1. cubic PtSb (space group #216): PET-MAD-S 1.6 (machine-learned potential) energy difference ΔE with respect to the P63/mmc phase 258.6 meV atom⁻¹
2. trigonal GaNbC$_2$ (space group #156): PBE crystal density 5.621 g/cm³, average nearest-neighbor distance ⟨d$_{NN}$⟩ 2.030 Å, lattice constant a 3.410 Å, c-axis lattice parameter 16.43 Å, ⟨d$_{NN}$⟩ (Nb site, 4-fold coordination) 2.068 Å
3. orthorhombic NbMo$_3$S$_8$ (space group #25), +4.5% uniaxial strain along [001], other dimensions held: r2SCAN+D3(BJ) electronic density of states near the Fermi level (within about 0.4 eV) 0.215 states/eV per atom, energy difference ΔE with respect to the unstrained lattice 22.95 meV atom⁻¹, uniaxial stress (tension positive) 8.874 GPa
4. trigonal ordered VS$_{0.5}$Se$_{1.5}$ (space group #156): r2SCAN electronic density of states near the Fermi level (within about 0.2 eV) 0.205 states/eV per atom, spin polarisation in the vicinity of the Fermi level -42.83 %, maximum site-projected spin moment 0.975 Bohr magnetons
5. hexagonal PbSb (space group #191): PBEsol electronic density of states near the Fermi level (within about 0.2 eV) 0.562 states/eV per atom, mean Fermi velocity ⟨v$_F$⟩ 13.09 10⁵ m/s
6. orthorhombic Ti$_3$SiO$_4$ (space group #44): GFN1-xTB (tight binding) electronic density of states near the Fermi level (within about 0.2 eV) 0.772 states/eV per atom
7. tetragonal LaYSc$_2$O$_6$ (space group #121), +1.5% biaxial strain in the (110) plane, other dimensions held: PBEsol average nearest-neighbor distance ⟨d$_{NN}$⟩ 2.136 Å, distance from oxygen to the closest atom in its first coordination shell 2.032 Å, maximum first-shell bond length around oxygen 2.106 Å
8. W3Cr3Ga2 (space group Pmm2): PBE electronic density of states near the Fermi level (within about 0.2 eV) 0.627 states/eV per atom
9. SnO2 (space group P6322): PBE crystal density 3.351 g/cm³, average nearest-neighbor distance ⟨d$_{NN}$⟩ 1.951 Å, lattice constant a 5.765 Å, c-axis lattice parameter 10.38 Å, ⟨d$_{NN}$⟩ (Sn site, 4-fold coordination) 1.959 Å [measured: SnO2 (cassiterite, P42/mnm): density 6.9 g/cm³ (average for mineral)]
10. PbGeO3 (space group R32): PBE+D3 hole conductivity effective mass (directional harmonic mean) 0.798 mₑ
11. trigonal TiS$_2$ (space group #164): r2SCAN+rVV10 volume 19.3 Å3/atom [measured: volume 19.14 Å³/atom (diffraction)]
12. trigonal ordered Cd$_{0.75}$Zn$_{0.25}$Se (space group #156), -2.25% biaxial strain in the (0001) plane, other dimensions held: PBE calculated minimum direct band gap 0.783 eV
13. rhombohedral Ca2LaO6Ru (space group R-3), in the unit cell of Ba2LaRuO6: RPBE maximum site-projected spin moment 1.977 Bohr magnetons
14. HLuO2 (space group Pa-3), on the lattice of HInO2: PET-OMat-S+D3(BJ) (machine-learned potential) G$_{VRH}$ 65.41 GPa, Young's modulus (Voigt–Reuss–Hill average) 175.4 GPa, C$_{11}$ 256.3 GPa, C$_{12}$ 147.3 GPa, C$_{44}$ 73.86 GPa, polycrystalline Poisson's ratio ν (Hill average) 0.341
15. antiperovskite Sr$_3$PbO: PBEsol lattice constant a 5.125 Å, crystal density 5.997 g/cm³, average nearest-neighbor distance ⟨d$_{NN}$⟩ 2.775 Å [measured: a = 5.151 Å (cubic antiperovskite)]
16. cubic Cd$_3$SiO (space group #221): PBE (remark: doubtful) electronic density of states near the Fermi level (within about 0.2 eV) 0.411 states/eV per atom
17. ordered GaSe$_{0.5}$S$_{0.5}$, nanosheet, +1% biaxial strain in its plane: r2SCAN (remark: doubtful) hole conductivity effective mass (directional harmonic mean) 2.741 mₑ
18. rocksalt PbSe: optB88-vdW G$_{VRH}$ 28.83 GPa, Young's modulus (Voigt–Reuss–Hill average) 73.11 GPa, C$_{11}$ 130.8 GPa, C$_{12}$ 13.36 GPa, C$_{44}$ 17.12 GPa [measured: shear modulus 26.2 GPa (isotropic average of measured elastic constants), Young's modulus 64.3 GPa (polycrystal, resonant ultrasound spectroscopy), C11 123.7 GPa (rock salt, 298 K), C12 19.3 GPa (300 K), C44 16 GPa (cubic)]
19. tetragonal TaGe$_2$ (space group #139): rev-vdW-DF2 electronic density of states near the Fermi level (within about 0.2 eV) 0.292 states/eV per atom, mean Fermi velocity ⟨v$_F$⟩ 7.700 10⁵ m/s
20. orthorhombic LuYZrTa (space group #25), -2.25% biaxial strain in the (001) plane: r2SCAN maximum first-shell bond length around yttrium 3.518 Å, (001) out-of-plane strain 2.283 %
21. orthorhombic ordered Sn$_{0.25}$Si$_{0.75}$C (space group #38), -1.6% uniaxial strain along [100]: LDA electron effective mass m* 0.29 mₑ
22. orthorhombic AlB$_3$N$_4$ (space group #25): PBE+D3(BJ) lattice constant a 2.640 Å, b-axis lattice constant 6.405 Å, c-axis lattice parameter 4.708 Å, crystal density 2.408 g/cm³, average nearest-neighbor distance ⟨d$_{NN}$⟩ 1.500 Å, distance from aluminum to the closest atom in its first coordination shell 1.662 Å
23. rhombohedral ordered PbSe$_{0.5}$Te$_{0.5}$ (space group #166), +1% biaxial strain in the (0001) plane: PBEsol energy difference ΔE with respect to the unstrained lattice 1.255 meV atom⁻¹, half-trace of the in-plane stress tensor (compression negative) 0.665 GPa
24. PbHgI4 (space group R-3m): PBE+D3(BJ) calculated energy band gap 1.18 eV